Calculated properties

crystal, space group, case, measured, method, remark, result
rhombohedral O3PbSn, No. 161, -, "O3PbSn (Fd-3m): band gap 2.8 eV (powder, UV-vis diffuse reflectance)", r²SCAN, -, calculated band gap 2.13 eV
VCoSi, R-3m, -, -, r2SCAN+rVV10, doubtful: it includes the strain energy of another functional's geometry, enthalpy of formation -0.16 eV per atom
rhombohedral Mg2PtSr, No. 160, -, -, PET-MAD-S 1.6 (machine-learned potential), -, B_0 41 GPa
tetragonal CaGeHg, No. 129, -, -, r²SCAN, -, cell parameter a 4.514 Å; ρ_calc 7.143 g/cc; mean nearest-neighbour distance 2.945 Å; average distance d_avg from Hg to the 12 nearest atoms 3.096 Å
trigonal CuF6MgNa(11-20) slab, No. 149, 5.1 Å slab, -, r2SCAN+rVV10, "doubtful: the run may have ended in a false, metastable or unconverged electronic or spin state", calculated band gap 0.88 eV
hexagonal Ge2Mn3Sn, No. 191, "substitutional Cd impurity at the Sn site (Cd_Sn), 1/6 substitution", -, LDA, -, mean density of states in a window of roughly ±0.4 eV centred on E_F 0.850 states/eV per atom; degree of spin polarisation around E_F -1.07 %; M_tot per cell 33.98 μ_B; maximum site-projected spin moment 2.065 μ_B
tetragonal Ni9SbSn2, No. 123, "substitutional Au impurity at the Ni site (Au_Ni) (site 4 of 4), 1/36 substitution", -, LDA, doubtful: it includes the strain energy of another functional's geometry, energy of substitution 0.90 eV
ilmenite-type CuO3V, No. 148, "substitutional Ti impurity at the Cu site (Ti_Cu), 1/8 substitution", -, GGA-PBEsol, -, calculated maximum gap around the Fermi energy 0.320 eV; calculated energy of the lowest unoccupied state relative to the highest occupied state 0.000 eV
monoclinic ordered Co3Al3.5Ga0.5, No. 6, -, -, r²SCAN, -, mean density of states in a window of roughly ±0.4 eV centred on E_F 0.661 states/eV per atom; mixing energy relative to Co3Ga4 and Co3Al4 in the R-3m structure -6.314 meV/atom
Sc4Ge3, I-43d, "Si substituting for Ge, 1 in 12", -, HSE, "doubtful: the average over energy may be far from the value at the Fermi level itself, and can even change the other way", mean density of states in a window of roughly ±0.4 eV centred on E_F 0.392 states/eV per atom
Hf2Nb3TiC6, C2/m, "(100) surface, 14.3 Å film", -, r2SCAN+SOC, doubtful, mean density of states in a window of roughly ±0.2 eV centred on E_F 0.342 states/eV per atom
orthorhombic CeCoSi2, No. 63, -, -, HSE, -, mean density of states in a window of roughly ±0.4 eV centred on E_F 0.539 states/eV per atom
tetragonal AgAuCa6(100) slab, No. 139, 10.4 Å slab, -, r²SCAN, -, E_surf 0.55 J/m^2
tetragonal Au3Pt(100) slab, No. 139, 8.2 Å slab, -, GGA-PBEsol, -, E_surf 1.46 J/m^2
LaPt2B2C, I4/mmm, "(100) surface, 3.8 Å film", -, GGA-PBEsol, -, E_surf 1.82 J/m^2
AlInN2, P4/mmm, -, -, r²SCAN, -, volume 10.7 Å^3/atom
triclinic Ag4Cu4PtRu5, No. 2, -, -, r²SCAN, -, volume 14.3 Å^3/atom
tetragonal Ca2O7Ru2, No. 141, -, -, r²SCAN, -, mean density of states in a window of roughly ±0.4 eV centred on E_F 0.655 states/eV per atom
trigonal AuCa3Ge2In3, No. 157, "neutral antisite Au on the In sublattice (Au_In), 27-atom supercell, referenced to the pure elements", -, AM05, doubtful: it includes the strain energy of another functional's geometry, formation energy -0.08 eV
MnHgSe2, R-3m, "(11-20) surface, 10.0 Å film", -, GGA-PBEsol, -, E_surf 0.50 J/m^2
rhombohedral InMg2O6V, No. 146, "neutral vacant vanadium site (Va_V), periodic cell with 40 atoms", -, GGA-PBEsol, -, calculated maximum gap around the Fermi energy 1.643 eV; calculated energy of the lowest unoccupied state relative to the highest occupied state 0.074 eV
monoclinic ordered In0.5Al0.5P0.5Sb0.5, No. 11, -, -, GGA-PBEsol, -, enthalpy of formation -0.11 eV per atom
orthorhombic O4Sn3, No. 55, -, -, SevenNet-0 (machine-learned potential), doubtful: it relaxed to a cell whose proportions differ from the given one's by over 8%, volume 16.9 Å^3/atom
Sc5SeS5, P-1, "Al substituting for Sc (site 2 of 3), 1 in 15", -, r²SCAN, -, cell parameter a 5.235 Å; b-axis length 6.389 Å; unit-cell edge length c 7.400 Å; average distance from the impurity site to the 6 nearest atoms 2.514 Å; relative change in volume per atom -0.580 %
CaLaFeSnO6, Pc, -, -, r²SCAN, not the ground state, maximum site-projected spin moment 4.061 μ_B
theta-Al2O3, -, "substitutional Re impurity at the Al site (Re_Al) (4-fold site), 12.5% Re doping", -, r²SCAN, -, M_tot per cell 2 μ_B
orthorhombic F2Ni, No. 65, "substitutional Cu impurity at the Ni site (Cu_Ni), 1/8 substitution", -, HSE, -, calculated energy of the lowest unoccupied state relative to the highest occupied state 3.901 eV; M_tot per cell 1 μ_B; maximum site-projected spin moment 1.784 μ_B
YbCuBi, P63mc, -, -, HSE, -, calculated band gap 0.00 eV
monoclinic AgAsBaTe3(110) slab, No. 11, 7.8 Å slab, -, GGA-PBEsol, -, E_surf 0.35 J/m^2
trigonal PtS2SnTe2, No. 156, -, -, HSE06+D3(BJ), -, mean density of states in a window of roughly ±0.4 eV centred on E_F 0.199 states/eV per atom
trigonal SbTe, No. 164, "substitutional S impurity at the Te site (S_Te) (site 2 of 3), 1/24 substitution", -, optB88-vdW, doubtful, energy of substitution -0.24 eV
orthorhombic Ge3PbSi2, No. 20, -, -, GGA-PBEsol, doubtful: the gap is so narrow that the bands may be crossed or inverted, calculated band gap 0.07 eV